Computed values

With MACE-MPA-0+D3(BJ) (machine-learned potential), we obtain for orthorhombic ordered Hf0.25Ti0.75O2 (space group Immm) (under uniaxial strain of -1% in the [010] direction) an E(ε) − E(0) of 1.384 meV per atom and a uniaxial stress (tension positive) of -4.066 GPa. Calculations on trigonal lanthanum yttrium oxide (LaYO3) (space group P3m1) with r2SCAN yield a V/N of 15.0 Å3/atom. With PBE, we obtain for tetragonal lithium silver chloride (LiAgCl2) (space group P4/mmm) a bulk modulus of 37 GPa. With PBEsol, we obtain for K4Cl3Br (space group R-3m) (+3% biaxial strain in the (0001) plane) a frequency of the lowest Γ-point optical mode (negative values denote imaginary frequencies) of 49.85 cm-1 and an average high-frequency dielectric constant of 2.421. With PBEsol, we obtain for HfTiO4 (space group Pc) (-2.4% biaxial strain in the (001) plane, other dimensions held) an average nearest-neighbor distance ⟨dNN⟩ of 1.887 Å, a minimum first-shell coordination distance d_min of Hf of 2.015 Å and a d_max from Hf to its first coordination shell of 2.195 Å. Calculations on rhombohedral Cs4SnGeCl12 (space group R-3m) with PET-OMat-S (machine-learned potential) yield a GH of 4.60 GPa, a polycrystalline Young's modulus (Hill) of 11.77 GPa, a C11 of 15.47 GPa, a C12 of 5.87 GPa, a C13 of 5.30 GPa and a C33 of 16.23 GPa. Calculations on monoclinic lithium zirconium sulfide (LiZr2S4) (space group C2/m) ((100)-plane biaxial strain: -3.6%) with PBEsol yield a near-Fermi-level density of states (DOS, window half-width ≈ 0.2 eV) of 0.268 states/eV per atom, an E(ε) − E(0) of 28.52 meV per atom and a mean in-plane normal stress in the tension-positive convention of -6.877 GPa. Calculations on Na2CO3 (space group C2/m) with PET-MAD-S 1.6 (machine-learned potential) yield a V/N of 11.2 Å3/atom. Measurements on it find a volume of 11.39 Å³/atom (110 K, diffraction). Calculations on 3C-SiC (space group F-43m) (under uniaxial strain of -2.4% in the [001] direction) with PBE0 yield a theoretical minimum vertical band gap of 6.522 eV. When unstrained SiC (cubic, F-43m) is measured, the smallest direct gap is 6.0 eV (300 K). With PBE, we obtain for ZnHfSb2 (space group R3m) (remark: doubtful: the gap is so narrow that the bands may be inverted) a me* of 1.14 m_0. With LDA, we obtain for FeCoNi2B2 (space group Fmm2) (+2.25% shear strain between [100] and [010]) a near-Fermi-level density of states (DOS, window half-width ≈ 0.2 eV) of 0.873 states/eV per atom, an electron spin polarization in an energy window around EF of -40.48 % and a maximum local spin moment of 2.223 μ_B. Calculations on tetragonal Hf2GeSiO8 (space group I-4) with PBEsol yield a me* of 1.21 m_0. With r2SCAN, we obtain for hexagonal Pt3Pd3GeSi2 (space group P-62m) ((0001)-plane biaxial strain: +3.6%) a V/N of 15.0 Å3/atom. Calculations on monoclinic intermetallic Mg2HgIn2Pb (space group Pm) ((010)-plane biaxial strain: -3%) with MACE-MPA-0 (machine-learned potential) yield a V/N of 25.1 Å3/atom. Calculations on monoclinic magnesium cadmium zinc oxide (MgCdZnO3) (space group P21) ((001)-plane biaxial strain: +3%) with vdW-DF-C09 (remark: doubtful) yield a hole effective mass (harmonic mean over directions) of 1.512 m_0. Calculations on monoclinic cobalt zinc oxide (CoZnO2) (space group Cm) ((001)-plane biaxial strain: -1%) with rigid-ion Morse (force field) yield an E(ε) − E(0) of 1.192 meV per atom and a mean in-plane normal stress in the tension-positive convention of -1.636 GPa. Calculations on monoclinic V2Sb2Fe2O9 (space group P21/c) with r2SCAN yield a net magnetic moment μ of 0.00 μ_B/atom. With r2SCAN, we obtain for monoclinic calcium zirconium palladium phosphide (CaZrPd4P4) (space group C2/m) ((100)-plane biaxial strain: -0.5%) a V/N of 16.0 Å3/atom. Calculations on SnGeSe2 (space group Pmn21) with rev-vdW-DF2 yield a V/N of 25.4 Å3/atom. Calculations on trigonal tungsten chromium nitride (WCr7N8) (space group P3m1) with PET-OMat-S (machine-learned potential) yield a V/N of 8.5 Å3/atom. With MACE-MPA-0 (machine-learned potential), we obtain for orthorhombic Cd7SnS4Se4 (space group Cmmm) (remark: without LO-TO splitting) a highest phonon wavenumber at q = 0 (without LO–TO splitting) of 196 cm-1. With PBEsol, we obtain for Zr2Al (space group I4/mcm) (-1% biaxial strain in the (001) plane) a near-Fermi-level density of states (DOS, window half-width ≈ 0.2 eV) of 1.054 states/eV per atom, an E(ε) − E(0) of 1.471 meV per atom and a mean in-plane normal stress in the tension-positive convention of -1.331 GPa. With PBEsol, we obtain for monoclinic lead ruthenium oxide (PbRu3O8) (space group C2/m) an a-axis lattice constant of 9.018 Å, a unit cell dimension b of 6.451 Å, a cell parameter along the c axis of 4.663 Å, a calculated density of 7.816 g/cm³, an average nearest-neighbor distance ⟨dNN⟩ of 1.957 Å and a conventional unit-cell parameter β of 90.97 deg. With r2SCAN, we obtain for Ta5W2C7 (space group R-3m) (at 10 GPa) a V/N of 10.6 Å3/atom.